GdDyV2O8 [#119] by SevenNet-l3i5 (machine-learned potential) => polycrystalline shear modulus in the Voigt-Reuss-Hill approximation 42.62 GPa, VRH-averaged elastic modulus E 114.7 GPa, max. Γ phonon freq. (computed cell) 857.2 cm-1, energy relative to the composition-weighted average of GdVO4 and DyVO4 in their I41/amd forms 0.966 meV/atom, polycrystalline Poisson's ratio ν (Hill average) 0.345, aggregate compressional wave velocity VP 5.765 km/s
Y3MoO6 [#148], substitutional tungsten impurity at the molybdenum site (W_Mo) (site 2 of 2), 1 in 4 by r2SCAN meta-GGA => maximum spin magnetic moment on a single atom 1.985 Bohr magnetons
Au [#229] by EAM (force field) => volume 17.0 Å³ per atom [experimental value: Au (Fm-3m): volume 16.88 Å³/atom (293 K, diffraction)]
SnGeSe4 (101) surface [#112], 15.1 Å film by BEEF-vdW (remark: doubtful: it includes the strain energy of another functional's geometry) => surface energy 0.28 J/m^2
Ag2HgGeO2Te2 [C2] by DFT-LDA (remark: doubtful: it includes the strain energy of another functional's geometry) => formation energy from the elements -0.46 eV per atom
hexagonal La2O3 [#164], substitutional silicon impurity at the oxygen site (Si_O) (6-fold site), 11.1% Si by r2SCAN meta-GGA (remark: doubtful: two programs disagree under PBEsol) => maximum spin magnetic moment on a single atom 0.474 Bohr magnetons
chalcopyrite CuInTe2, substitutional tungsten impurity at the indium site (W_In), 1 in 8 by DD-r²SCANH => calculated largest gap near EF 0.475 eV, calculated occupied-unoccupied gap 0.475 eV, total spin magnetic moment of the cell 1 Bohr magnetons, maximum spin magnetic moment on a single atom 0.752 Bohr magnetons [experimental value: undoped CuInTe2 (I-42d): band gap 0.95 eV]
Cr2As (100) surface [#129], 5.2 Å film by PBEsol+SOC (remark: doubtful) => net magnetic moment μ 1.34 μB per atom
CoAg3Zn4 (110) surface [#123], 4.0 Å film by HSE06 hybrid DFT => calculated band-gap energy 0.00 eV
MgSc2SnO6, film with its surfaces parallel to the (10-10) planes, about 9 Å thick (on the ordered crystal's own axes), with Ga for the outermost Sc by r2SCAN meta-GGA => ionization energy 6.33 eV
IrCuZn6 [#25], neutral iridium-on-zinc antisite (Ir_Zn) (site 3 of 4), 32-atom cell by DFT-LDA => electronic DOS in a window of about ±0.4 eV centered on the Fermi energy 0.339 states/eV per atom
MgHfZn2 (110) surface [#225], 4.6 Å film by HSE06 hybrid DFT => electronic DOS in a window of about ±0.2 eV centered on the Fermi energy 0.670 states/eV per atom
TiAl2 [P63/mmc], V substituting for Ti, 1 in 12 by DFT-LDA (remark: doubtful: it includes the strain energy of another functional's geometry) => substitution energy E_sub 1.03 eV
Ca2PtP, film with its surfaces parallel to the (010) planes, about 9 Å thick (on the ordered crystal's own axes), with Sr for the outermost Ca by optB88-vdW => electronic DOS in a window of about ±0.2 eV centered on the Fermi energy 0.495 states/eV per atom
Zr4NbN5 [#166] by HSE12 => electronic DOS in a window of about ±0.4 eV centered on the Fermi energy 0.268 states/eV per atom
Cd2HgO3 [R-3m], (10-10) surface, 3.9 Å film by HLE17 (remark: doubtful: the run may have ended in a false, metastable or unconverged electronic or spin state) => electronic DOS in a window of about ±0.2 eV centered on the Fermi energy 0.367 states/eV per atom